Simulation summary

TiPbCl3I3, 2D sheet, ε_biax = -1.6% in plane / PET-MAD-S 1.6 (machine-learned potential) / elastic strain energy: 1.347 meV per atom / mean in-plane 2D stress (positive = tensile): -0.233 N/m
FeBaO3 (P6_3/mmc, no. 194), sheared by +4.5% between the [1-100] and [11-20] axes / DFT (PBEsol) / magnetic moment per atom: 0.4 μB per atom [experiment: unstrained FeBaO3 (cubic perovskite, Pm-3m): saturation moment per atom 0.7 μB (powder, in a saturating field, magnetisation)]
ordered Ga1.5Al0.5O3 (R3, no. 146) / DFT (PBEsol) (remark: without LO-TO splitting) / top zone-centre optical mode: 687 cm-1
SnGe4Si (Imm2, no. 44), (001) in-plane biaxial strain of +2% / GFN1-xTB (tight binding) / cell volume per atom: 26 Å3/atom
PtTa3Si4 (Pm, no. 6), ε_biax = +2% in the (001) plane, all other strains zero / MACE-MPA-0 (machine-learned potential) (remark: doubtful: it relaxed to a cell whose proportions differ from the given one's by over 8%) / elastic strain energy: 15.14 meV per atom / half-trace of the in-plane stress tensor (compression negative): 7.345 GPa
ordered PdSi0.25Ge0.75 (Pm, no. 6) / DFT (LDA) / DOS near EF (about ±0.2 eV): 0.313 states/eV per atom
RhMn (Pm-3m) / MACE-MPA-0 (machine-learned potential) (remark: not the ground state) / cell volume per atom: 14 Å3/atom [experiment: volume 14.10 Å³/atom (diffraction)]
Cu5In3O4 (C2/m, no. 12), under 5 GPa pressure / MACE-MPA-0 (machine-learned potential) / cell volume per atom: 15 Å3/atom
Fe4ScGd (F-43m, no. 216) / SevenNet-0 (machine-learned potential) (remark: without LO-TO splitting) / top zone-centre optical mode: 266 cm-1
CuPt-ordered GaCuS2 / PET-MAD-S 1.6 (machine-learned potential) / cell volume per atom: 17 Å3/atom [experiment: GaCuS2 (I-42d): volume 18.72 Å³/atom (diffraction)]
CeYNi6B4 (P6/mmm) / DFT (r2SCAN) / magnetic moment per atom: 0.1 μB per atom
ordered PbS0.2Se0.2Te0.6 (I4mm, no. 107) / DFT (PBE) / a-axis lattice constant: 4.535 Å / unit-cell parameter c: 31.95 Å / D_calc: 7.733 g/cm3 / mean nearest-neighbour (NN) spacing: 3.076 Å / minimum distance from Se to its nearest neighbors: 2.960 Å / first-shell Se bond distance (max.): 3.278 Å
ZrSiC2 (P3m1, no. 156), (0001) in-plane biaxial strain of +0.8% / PET-OMat-S (machine-learned potential) / elastic strain energy: 1.680 meV per atom / half-trace of the in-plane stress tensor (compression negative): 2.452 GPa
Mn5Co3Pt2 (P4/mmm) / MACE-MPA-0 (machine-learned potential) (remark: without LO-TO splitting) / top zone-centre optical mode: 265 cm-1
Pd6Si2Ge (P-6, no. 174) / vdW-DF-cx / DOS near EF (about ±0.2 eV): 0.210 states/eV per atom
Zn5NiO6 (P3m1, no. 156), (0001) in-plane biaxial strain of +2% / DFT (PBEsol) / a-axis lattice constant: 3.290 Å / unit-cell parameter c: 15.22 Å / D_calc: 5.605 g/cm3 / mean nearest-neighbour (NN) spacing: 1.973 Å / minimum distance from Zn to its nearest neighbors: 1.980 Å / first-shell Zn bond distance (max.): 2.005 Å
W3Mo5 (Cmm2), +3.6% uniaxial strain along [100], other dimensions held / WC / DOS near EF (about ±0.2 eV): 0.634 states/eV per atom
high quartz (SiO2), ε_biax = +1.5% in the (0001) plane, all other strains zero / Tersoff (force field) (remark: without LO-TO splitting) / top zone-centre optical mode: 1201 cm-1 [experiment: unstrained SiO2 (P42/mnm): highest zone-centre phonon 966.2 cm⁻¹ (Raman)]
CdZn3O4 (Cm), +0.75% biaxial strain in the (001) plane / PBEsol+D3(BJ) / calculated band gap Eg: 0.2 eV [experiment: CdZn3O4 (alloy, P63mc): band gap 2.46 eV (film, near-band-edge luminescence)]
GdLaO3 (P3m1, no. 156) / DFT (PBE) / a-axis lattice constant: 3.846 Å / unit-cell parameter c: 6.071 Å / D_calc: 7.349 g/cm3 / mean nearest-neighbour (NN) spacing: 2.363 Å / minimum distance from La to its nearest neighbors: 2.357 Å / first-shell La bond distance (max.): 2.633 Å
HfZrVRe3 (P63mc) / DFT (PBEsol) / cell volume per atom: 17 Å3/atom
ordered W0.5Mo0.5O3 (Pmm2, no. 25), (001) in-plane biaxial strain of -1.2% / DFT (PBE) / cell volume per atom: 14 Å3/atom
CoCsSiO4 (Pna2_1, no. 33) / PBE+U / magnetic moment per atom: 0.0 μB per atom
Mg6SeSTe4 (C222, no. 21) / PET-MAD-S 1.6+D3(BJ) (machine-learned potential) / E_f: -1.2 eV atom⁻¹
Co3NiCu2 (Cm) / DFT (PBE) / magnetic moment per atom: 0.9 μB per atom
Rb2Te (P6_3/mmc, no. 194) / HSE06@PBE / calculated Eg^dir: 2.504 eV
Ag2Sb (R-3m, no. 166) / DFT (r2SCAN) / calculated band gap Eg: 0.0 eV
Al8NiTiPt2Co4 (Imm2, no. 44), (001) in-plane biaxial strain of +3% / optB88-vdW / DOS near EF (about ±0.4 eV): 0.550 states/eV per atom
PbAlGeH (P3m1) / DFT (PBEsol) / a-axis lattice constant: 4.225 Å / unit-cell parameter c: 4.740 Å / D_calc: 6.975 g/cm3 / mean nearest-neighbour (NN) spacing: 2.116 Å / minimum distance from H to its nearest neighbors: 1.730 Å / first-shell H bond distance (max.): 1.730 Å
TiHfN (Pmn2_1, no. 31) / DFT (PBE) / first-shell Hf bond distance (max.): 2.229 Å
HfWN2 (P-6m2) / DFT (r2SCAN) / DOS near EF (about ±0.2 eV): 0.211 states/eV per atom / avg. Fermi velocity vF: 2.865 10⁵ m/s
ReMo3S5Se3 (P3m1, no. 156), (0001) in-plane biaxial strain of +1.6% / PBE+D3(BJ) (remark: doubtful) / DOS near EF (about ±0.4 eV): 0.245 states/eV per atom / spin polarization P close to the Fermi level: 15.46 %